{"formula": "zinc-blende CdS", "sg": "F-43m", "xc": "MACE-MPA-0 (machine-learned potential)", "volume [Å³ per atom]": 26, "experiment": "volume 24.81 Å³/atom (diffraction)"}
{"formula": "In2S2Te", "sg": "I4/mmm", "xc": "PET-OMat-S (machine-learned potential)", "remark": "doubtful: it relaxed to a cell whose proportions differ from the given one's by over 8%", "volume [Å³ per atom]": 25}
{"formula": "CdHgPBr", "sg": "Pmm2", "case": "+0.5% [010] uniaxial strain", "xc": "PBEsol", "remark": "without LO-TO splitting", "highest zone-center phonon [cm⁻¹]": 368}
{"formula": "TaNb2CN2", "sg": "P-6m2", "xc": "r²SCAN", "lattice constant a [Å]": 2.982, "lattice constant c [Å]": 8.612, "density [g/cm³]": 10.19, "mean distance to the nearest neighbour [Å]": 2.223}
{"formula": "Cs2LiGaH4F2", "sg": "C2/m", "xc": "GW (G₀W₀@PBE)", "calculated band gap [eV]": 4.8}
{"formula": "LaScO3", "sg": "P3m1", "xc": "HSE06", "calculated band gap [eV]": 5.1, "experiment": "LaScO3 (Pnma): band gap 6.0 eV (onset of optical conductivity)"}
{"formula": "ZrN", "sg": "P63/mmc", "case": "+0.5% uniaxial strain along [0001]", "xc": "PBEsol", "remark": "without LO-TO splitting", "highest zone-center phonon [cm⁻¹]": 454}
{"formula": "aluminium tantalate", "sg": "C2/c", "xc": "PBEsol", "hole mass (harmonic mean over directions) [m_e]": 0.966}
{"formula": "europium(II) telluride", "sg": "Fm-3m", "xc": "WC", "mean Fermi velocity [10⁵ m/s]": 1.732, "largest spin moment on one atom [μB]": 6.742, "experiment": "ordered moment 6.94 μB (NaCl type, for Eu, extrapolated to 0 K)"}
{"formula": "MoSnTe4", "sg": "P3m1", "xc": "LDA+SOC", "density of states within about 0.2 eV of the Fermi level [states/eV per atom]": 0.795}
{"formula": "HfSnSSe3", "sg": "P3m1", "case": "at a pressure of 4.5 GPa", "xc": "B3LYP", "calculated band gap [eV]": 1.0}
{"formula": "WMoS3Te", "sg": "P3m1", "xc": "PBE+D3(BJ)", "volume [Å³ per atom]": 19}
{"formula": "T2-MgAl2C2", "sg": "P-3m1", "case": "ε_biax = -0.8% in the (11-20) plane", "xc": "LDA", "electron effective mass [electron masses]": 0.37}
{"formula": "ordered Si0.5Ge0.5", "sg": "Cm", "case": "under +2.25% shear between [001] and [010]", "xc": "HSE06@PBE", "calculated band gap [eV]": 0.9, "experiment": "Si0.5Ge0.5 (alloy, amorphous): optical gap 1.45 eV (film, hydrogenated a-Si,Ge:H, about 50 at.% Ge, glow discharge, Tauc plot)"}
{"formula": "rock-salt indium(III) phosphide", "sg": "Fm-3m", "xc": "PET-OMAD-S (machine-learned potential)", "shear modulus (Hill average) [GPa]": 37.85, "Young's modulus (Hill average) [GPa]": 98.12, "energy relative to the zinc blende structure [meV/atom]": 182.9, "Poisson's ratio (Hill average)": 0.296, "longitudinal speed of sound in a polycrystal [km/s]": 4.689, "transverse speed of sound in a polycrystal [km/s]": 2.523, "experiment": "InP (F-43m): shear modulus 34 GPa, transverse speed of sound 3.08 km/s; InP (zincblende, F-43m): Young's modulus 92 GPa (single crystal, 300 K, any direction within (111) plane, derived from measured elastic constants, ultrasound velocity), Poisson's ratio 0.37 (single crystal, 300 K, stress and strain within (111) plane, derived from measured elastic constants, ultrasound velocity), longitudinal speed of sound 5.13 km/s (300 K)"}
{"formula": "WMoP2As2", "sg": "Cm", "case": "ε_biax = -1% in the (100) plane", "xc": "r²SCAN", "density of states within about 0.2 eV of the Fermi level [states/eV per atom]": 0.163, "energy relative to the unstrained cell [meV/atom]": 3.665, "mean in-plane stress, positive in tension [GPa]": -3.654}
{"formula": "In2GaSb2As", "sg": "Imm2", "xc": "PET-OMAD-S+D3(BJ) (machine-learned potential)", "remark": "without LO-TO splitting", "highest zone-center phonon [cm⁻¹]": 231}
{"formula": "Zn3PbO4", "sg": "R3m", "xc": "rev-vdW-DF2", "formation energy [eV per atom]": -1.4}
{"formula": "VWCN", "sg": "R3m", "xc": "PBEsol", "density of states within about 0.2 eV of the Fermi level [states/eV per atom]": 0.448, "mean Fermi velocity [10⁵ m/s]": 4.556}
{"formula": "BiTaCl8", "sg": "P2", "xc": "PBE", "calculated band gap [eV]": 2.3}
{"formula": "Cs4PdNiAs4", "sg": "C2/m", "xc": "LAK", "remark": "doubtful: it includes the strain energy of another functional's geometry", "formation energy [eV per atom]": -0.6}
{"formula": "Na2SO", "sg": "P31m", "xc": "MACE-MPA-0 (machine-learned potential)", "elastic constant C44 [GPa]": 12.29}
{"formula": "YScInN3", "sg": "I4mm", "case": "ε_biax = +1% in the (100) plane", "xc": "r²SCAN", "remark": "without LO-TO splitting", "highest zone-center phonon [cm⁻¹]": 580}
{"formula": "manganese(II) telluride", "sg": "Cmcm", "xc": "MACE-MPA-0 (machine-learned potential)", "remark": "doubtful: it relaxed to a cell whose proportions differ from the given one's by over 8%", "formation energy [eV per atom]": -0.1, "experiment": "MnTe (hexagonal, P63/mmc): formation enthalpy -109.2 kJ/mol (298 K)"}
{"formula": "Cu4In3GaO8", "sg": "P2/m", "case": "+3% [100] uniaxial strain", "xc": "PBEsol", "energy relative to the unstrained cell [meV/atom]": 4.790, "uniaxial stress, positive in tension [GPa]": 4.111}
{"formula": "TiVO3", "sg": "R3c", "case": "ε_biax = -2% in the (10-10) plane", "xc": "r²SCAN", "calculated smallest direct gap [eV]": 0.822}
{"formula": "TaNbC2", "sg": "P-6m2", "case": "at 10 GPa", "xc": "r²SCAN", "volume [Å³ per atom]": 13}
{"formula": "AuBiSe2", "sg": "P3m1", "case": "at a pressure of 2 GPa", "xc": "PBEsol", "density of states within about 0.2 eV of the Fermi level [states/eV per atom]": 0.282}
{"formula": "Ge3SSe2", "sg": "Immm", "xc": "HSE06", "calculated band gap [eV]": 0.0}
{"formula": "In4Sb3P", "sg": "P-43m", "xc": "MACE-MPA-0 (machine-learned potential)", "volume [Å³ per atom]": 34}
{"formula": "iron carbide", "sg": "Pnma", "case": "-2.4% biaxial strain parallel to (001), zero out-of-plane strain", "xc": "PBEsol", "magnetic moment [μB per atom]": 1.1, "experiment": "unstrained Fe3C (cementite, Pnma): saturation moment per atom 1.2 μB (291 K, average per Fe atom at 18 C)"}
{"formula": "Hf2W3N5", "sg": "R-3m", "xc": "PBE", "remark": "doubtful", "density of states within about 0.2 eV of the Fermi level [states/eV per atom]": 0.499}